DFT results

compound	space group	case	functional	remark	result	expt.
Ga3Al2P4Sb	Imm2	-	OFR2	-	CBM effective mass 0.19 mₑ	-
monoclinic Hf₂NbSSe₂Te₃	Cm	-	HSE12s+SOC	-	mean density of states in a window of roughly ±0.2 eV centred on EF 0.350 states/eV per atom	-
fluorite-type Al₂Pt	Fm3̄m	+2% uniaxial strain parallel to [111]	HSE06	-	V/N 17.2 Å³ per atom	unstrained Al2Pt (Fm-3m): volume = 17.20 Å³/atom (diffraction)
rhombohedral Au₂La₃	R3̄c	-	r2SCAN	-	formation energy from the elements -0.63 eV per atom	-
NiPS3	C2/m	+2% uniaxial strain along [100]	r2SCAN+rVV10	-	V/N 18.7 Å³ per atom	-
Cd5OTe4	I-4m2	-	r2SCAN0	-	theoretical band gap 2.09 eV	-
La2Zn5Al3	P-4m2	at 4.5 GPa	r2SCAN+SOC	-	V/N 18.9 Å³ per atom	-
tetragonal AlCu₂Mo	P4/mmm	-	PET-OMat-S (machine-learned potential)	-	formation energy from the elements 0.00 eV per atom	-
PbWS2Se2	C2/m	-	rVV10	-	V/N 25.1 Å³ per atom	-
trigonal Hg₃Mg₂S₆Zn	P3m1	pressurized to 2 GPa	AM05	-	mh* (harmonic average over directions) 0.352 mₑ	-
rhombohedral Bi₂InLaO₆	R3	-	HSE06	-	theoretical band gap 4.20 eV	-
orthorhombic CoFe₆Ni	Cmmm	-	PET-OMat-S (machine-learned potential)	-	VRH shear modulus G 63.42 GPa; Hill Young's modulus EH 167.5 GPa; Poisson's ratio νH in the Hill approximation 0.321; polycrystalline P-wave velocity 5.409 km s⁻¹; polycrystalline transverse sound velocity 2.779 km s⁻¹; elastic-constant Debye temperature TD 411.2 K	-
Hf2Ir3Ni3	Pmmm	+1.5% biaxial strain in the (010) plane	MACE-MPA-0 (machine-learned potential)	-	V/N 14.7 Å³ per atom	-
hexagonal Mo₃Ni₂O₈	P6₃mc	+2% uniaxial strain parallel to [0001]	PBEsol	doubtful: a label or description may not fit the structure that was computed	mean density of states in a window of roughly ±0.4 eV centred on EF 0.408 states/eV per atom; electron spin polarization in an energy window around EF -44.14 %; maximum local spin moment 1.470 μ_B; E(ε) − E(0) 1.565 meV/atom; stress along the uniaxial loading direction (positive for tension) 2.744 GPa	unstrained Mo3Ni2O8 (hexagonal, polar honeycomb M2Mo3O8 type, P63mc): ordered moment = 1.1 μB (single crystal, for Ni, 2 K, single-crystal neutron diffraction)
ZrMoS2Te2	P-6m2	-	r2SCAN+rVV10	-	formation energy from the elements -0.98 eV per atom	-
orthorhombic InO₇ScSi₂	Imma	(001)-plane biaxial strain: -3%, cell clamped out of plane	PBEsol	-	theoretical smallest direct gap 3.645 eV	-